Computed values

LiZnSb in F-43m
functional: r2SCAN+rVV10, harmonic
top of the phonon spectrum by r2SCAN: 337 cm⁻¹
most imaginary phonon (negative, or 0 if there is none) by r2SCAN: 0 cm⁻¹
lowest optical phonon at Γ (negative if imaginary) by r2SCAN: 155 cm⁻¹
mean frequency of Sb's vibrations by r2SCAN: 114 cm⁻¹
root-mean-square displacement of Sb along one axis at 0 K by r2SCAN: 0.0397 Å
mean force constant of Sb by r2SCAN: 119 N/m

KGaSi in P63/mmc
functional: G0W0@r2SCAN (with r2SCAN's spin-orbit coupling added)
calculated least direct gap by G0W0 with spin-orbit coupling: 0.98 eV
calculated excess of the least direct gap over the band gap by G0W0 with spin-orbit coupling: 0.26 eV

GaKGe in #194
functional: r2SCAN+rVV10
remark: without LO-TO splitting
highest zone-center phonon frequency: 277 cm⁻¹

Ca2SbBr in R-3m
functional: r2SCAN+rVV10
density: 3.73 g/cm³
energy above competing phases: 58 meV/atom
cohesive energy: 3.78 eV/atom

InNaO2 in #166
functional: r2SCAN
net magnetic moment: 0.00 μB per atom

BeLiAs in #129
functional: r2SCAN
volume: 14.4 Å³ per atom
measured: volume = 14.57 Å³/atom (diffraction)

TlLiCs2F6 in #225
functional: r2SCAN
electronic permittivity: 2.50
lowest optical vibration at Γ: 81 cm⁻¹
highest vibration at Γ, with the longitudinal shift: 431 cm⁻¹

(103)-oriented PtSmSi surface in #109
functional: r2SCAN
surface energy: 1.51 J/m²

scheelite-type WCaO4
functional: HSE06
calculated band gap: 5.70 eV

MoH2 in #225
functional: r2SCAN
formation energy: 0.07 eV per atom

SnCs2F6 in #164
functional: r2SCAN, of the electrons alone, at long wavelengths
birefringence: 0.021
refractive index: 1.501

SnHgTl2Te4 in #121
functional: r2SCAN+rVV10
formation energy: -0.29 eV per atom

elpasolite YLiCs2Cl6
functional: r2SCAN+rVV10
volume: 28.0 Å³ per atom
measured: volume = 28.82 Å³/atom (diffraction)

MgHg3Te4 in P-43m
functional: r2SCAN+rVV10
formation energy: -0.36 eV per atom

SnRb2F6 in #164
functional: r2SCAN
density: 4.43 g/cm³
energy above competing phases: -71 meV/atom
cohesive energy: 4.11 eV/atom

BeK4P2 in #166
functional: r2SCAN+rVV10
formation energy: -0.51 eV per atom

Bi2Os in #140
functional: r2SCAN
volume: 23.0 Å³ per atom

ZnKP in #194, temperature: 300
functional: PBEsol
lattice thermal conductivity in its best direction at 300 K by the Boltzmann equation in PBEsol: 7.00 W/(m K)
lattice thermal conductivity in its worst direction at 300 K by the Boltzmann equation in PBEsol: 2.23 W/(m K)
ratio of the best direction's lattice thermal conductivity to the worst's at 300 K by the Boltzmann equation in PBEsol: 3.13
mean lattice thermal conductivity with one isotope of each element at 300 K by the Boltzmann equation in PBEsol: 5.62 W/(m K)
mean width of the phonons, as a share of their frequency, at 300 K by the Boltzmann equation in PBEsol: 1.1 %
free path beyond which half of the heat is carried at 300 K by the Boltzmann equation in PBEsol: 18.3 nm

antiperovskite AlLa3N
functional: r2SCAN
volume: 26.6 Å³ per atom

ZnKAs in #194
functional: r2SCAN+rVV10
net magnetic moment: 0.00 μB per atom

K3BiF6 in Fm-3m
functional: r2SCAN
electronic permittivity: 2.06
lowest optical vibration at Γ: -111 cm⁻¹
highest vibration at Γ, with the longitudinal shift: 490 cm⁻¹

half-Heusler PtScSb
functional: HSE06+D3
calculated band gap: 1.02 eV

NaZnSb in P63mc
functional: Boltzmann equation in r2SCAN
mean lattice thermal conductivity in r2SCAN at 300 K: 2.09 W/(m K)
ratio of the best direction's lattice thermal conductivity to the worst's at 300 K by the Boltzmann equation in r2SCAN: 1.03
lattice thermal conductivity in its worst direction at 300 K by the Boltzmann equation in r2SCAN: 2.05 W/(m K)
mean width of the phonons, as a share of their frequency, at 300 K by the Boltzmann equation in r2SCAN: 2.4 %
measured: NaZnSb (P4/nmm): thermal conductivity = 1.5 W/(m K) (polycrystal, 100% dense, 295 K, less the electrons' part, total less Wiedemann-Franz part)

Tl2CdGeSe4 in I-42m
functional: r2SCAN+rVV10
volume: 26.9 Å³ per atom